First-principles data

aluminum antimonide (space group F$\bar{4}$3m, no. 216), -3.6% biaxial strain in (001), no Poisson relaxation by PET-MAD-S 1.6 (machine-learned potential) (remark: without LO-TO splitting) → ω$_{max}$(Γ) 333 1/cm; vs experiment: unstrained AlSb (F-43m): highest zone-centre phonon = 319 cm⁻¹ (infrared reststrahlen reflectivity)
Rb2ZrClI3Br2 (space group Cm) by DFT-LDA → mean atomic volume 34 Å3/atom
YPdP (space group F-43m) by RPA@r2SCAN → E$_{form}$ -1.1 eV per atom
Ba2Pt2Zn (space group Immm) by PET-OMat-S (machine-learned potential) → G$_{Hill}$ 20.26 GPa, VRH Young's modulus 53.66 GPa, Hill-averaged Poisson ratio 0.324, longitudinal acoustic velocity (polycrystalline average) 2.934 km/s, transverse acoustic velocity v$_{T}$ in polycrystalline form 1.497 km/s, Debye temperature Θ$_{D}$ from the average sound velocity 166.8 K
K$_{3}$TeF (space group Pm$\bar{3}$m, no. 221) by PET-OMAD-S+D3(BJ) (machine-learned potential) → Tr(κ$_{L}$)/3 at room temperature 1.264 W m⁻¹ K⁻¹, directionally averaged lattice thermal conductivity at room temperature without isotope scattering 1.271 W m⁻¹ K⁻¹
As1 Cl2 F1 (space group Cm), at 6 GPa by SevenNet-0+D3(BJ) (machine-learned potential) (remark: doubtful: it relaxed to a cell whose proportions differ from the given one's by over 8%) → mean atomic volume 18 Å3/atom
molybdenum dinitride (space group Fd$\bar{3}$m, no. 227) by mBEEF → mean atomic volume 25 Å3/atom
Hf2ZrGa3 (space group Cmmm) by PET-OMat-S (machine-learned potential) → lowest zone-centre optic mode frequency (negative when imaginary) 103.9 1/cm
cubic perovskite BaMoO3 (space group Pm-3m) by SCAN → E$_{form}$ -2.7 eV per atom; vs experiment: formation enthalpy = -1228 kJ/mol, or -2.546 eV/atom (cubic perovskite, powder, 298.15 K, oxygen bomb calorimetry)
BaMg$_{2}$InGa (space group I4mm, no. 107) by r2SCAN meta-GGA → E$_{form}$ -0.4 eV per atom
SrYZn2Ga2 (space group P-3m1) by r2SCAN meta-GGA → D(E) averaged from about 0.2 eV below to about 0.2 eV above E$_{F}$ 0.364 states/eV per atom, intraband plasma frequency ω$_{p}$ (isotropic average) 3.845 eV, free-carrier plasma energy in the ab plane 4.046 eV, unscreened plasma frequency along c 3.406 eV, orientationally averaged ρλ figure of merit 20.67 10⁻¹⁶ Ω m², in-plane ρλ product 18.97 10⁻¹⁶ Ω m²
In$_{3}$Ga$_{2}$P$_{2}$Sb$_{3}$ (space group C2, no. 5) by LMBJ → electron effective mass 0.06 m_e
MgTiN$_{2}$ (space group I4$_{1}$/amd, no. 141), at the lattice parameters of MgTaN$_{2}$ by MACE-MPA-0 (machine-learned potential) → lowest zone-centre optic mode frequency (negative when imaginary) -174.7 1/cm
InGaSb$_{2}$ (space group P3m1, no. 156) by r2SCAN meta-GGA → a-axis lattice constant 4.471 Å, lattice constant c 7.399 Å, density 5.550 g/cm^3, ⟨d$_{NN}$⟩ 2.709 Å
CaMn$_{2}$Bi$_{2}$ (space group I4/mmm, no. 139), at p = 0.5 GPa by r2SCAN meta-GGA → largest local spin magnetic moment μ$_{spin}$ 4.299 μ_B; vs experiment: CaMn2Bi2 (trigonal CaAl2Si2-type, P-3m1) at ambient pressure: ordered moment = 3.85 μB (for Mn, neutron diffraction)
ZrNb3S8 (space group P-3m1) by BEEF-vdW → mean atomic volume 22 Å3/atom
Zr6Al2GaC3 (space group C2/m) by HSE06 hybrid DFT → lowest zone-centre optic mode frequency (negative when imaginary) 92.88 1/cm
V$_{6}$CN$_{5}$ (space group P$\bar{3}$m1, no. 164) by r2SCAN meta-GGA → calculated E$_{gap}$ 0.0 eV
TaNbAs$_{2}$ (space group Imm2, no. 44) by PBEsol+DMFT → largest persistent d-electron local moment in the paramagnet 0.060 μ_B, largest equal-time local magnetic moment of any d shell 1.728 μ_B, quasiparticle mass renormalization 1.049
Pb$_{6}$SSe$_{5}$ (space group C2/m, no. 12) by GFN1-xTB (tight binding) (remark: without LO-TO splitting) → ω$_{max}$(Γ) 235 1/cm
RbAuTe (space group P63/mmc) by DFT (PBEsol) → E$_{form}$ -0.6 eV per atom
TiW$_{2}$TaSi$_{4}$ (space group Pmm2, no. 25) by DFT (PBEsol) → mean atomic volume 15 Å3/atom
Li2HfZn3 (space group P4/mmm) by DFT-LDA → calculated E$_{gap}$ 0.0 eV
molybdenum diphosphide (space group C2/m, no. 12) by r2SCAN+SOC → E$_{form}$ -0.5 eV per atom